Cs2SnTe4 (C2) / r²SCAN+rVV10 / volume 48 Å³ per atom
rocksalt tantalum carbide / r²SCAN+rVV10 / volume 11 Å³ per atom; vs measured: volume = 11.04 Å³/atom (diffraction)
gallium (Pnnm) / r2SCAN meta-GGA / volume 19 Å³ per atom; vs measured: Ga (Cmcm): volume = 18.63 Å³/atom (220 K, diffraction)
CaHfNi2Sb2 (I-42d) / r2SCAN meta-GGA / volume 20 Å³ per atom
half-Heusler MgAuSn (F-43m) / r2SCAN meta-GGA / volume 22 Å³ per atom; vs measured: volume = 21.95 Å³/atom (diffraction)
ordered AlTe0.5Se0.5 (R3m) / r²SCAN+rVV10 / volume 28 Å³ per atom
K2SiN2 (I-42d) / r2SCAN meta-GGA / volume 16 Å³ per atom
Ba2HfTa2O6(BO3)2 (R-3) / r²SCANh / volume 14 Å³ per atom
Li3Ge (P63/mcm) / r2SCAN meta-GGA / volume 17 Å³ per atom
Li2Nb4O11 (R3c) / HSE06 hybrid DFT / volume 12 Å³ per atom
CrUTiO6 (P312) / r2SCAN meta-GGA / volume 12 Å³ per atom
barium indium niobate (P4mm) / r²SCAN+rVV10 / volume 14 Å³ per atom
Li2Ge4S9 (Imm2) / r²SCAN+D4 / volume 22 Å³ per atom
Y4BiSe3 (Pm-3m) / r²SCAN+rVV10 / volume 26 Å³ per atom
ruthenium monosilicide (P-6m2) / r2SCAN meta-GGA / volume 14 Å³ per atom
AgAuGa2Te4 (Pc) / r²SCAN+rVV10 / volume 30 Å³ per atom
TiPdPb (Pnma) / GGA-PBEsol / volume 20 Å³ per atom
luzonite-type In0.25Ga0.75N / r2SCAN meta-GGA / volume 12 Å³ per atom
W6RuPt (Pm-3) / r2SCAN meta-GGA / volume 16 Å³ per atom
TaW3N (P4/nmm) / r2SCAN meta-GGA / volume 14 Å³ per atom
CuNOF6 (C2) / r²SCAN+U+rVV10 / volume 13 Å³ per atom
CaTc2Ge2 (C2/m), no spin / r2SCAN meta-GGA / volume 18 Å³ per atom
MoBO3 (P6322) / r2SCAN meta-GGA / volume 10 Å³ per atom
fcc neodymium / r²SCAN+rVV10 / volume 35 Å³ per atom; vs measured: Nd (P63/mmc): volume = 34.18 Å³/atom (diffraction)
MgCrVF6 (Pmn21) / r2SCAN meta-GGA / volume 12 Å³ per atom
ScZrN2 (P63/mmc) / GGA-PBEsol / volume 11 Å³ per atom
LiTl2FeF6 (Fm-3m) / r2SCAN meta-GGA / volume 14 Å³ per atom
WAs2Te2 (R3m) / r²SCAN+rVV10 / volume 26 Å³ per atom
DyScRhAg (F-43m) / GGA-PBEsol / volume 19 Å³ per atom
2H-tantalum ditelluride / r²SCAN+rVV10 / volume 28 Å³ per atom; vs measured: TaTe2 (C2/m): volume = 26.32 Å³/atom (diffraction)
Ca3Zn4ON4 (R-3m) / r2SCAN meta-GGA / volume 13 Å³ per atom
Fe2Al2SiTe2 (P21/m) / r2SCAN meta-GGA / volume 20 Å³ per atom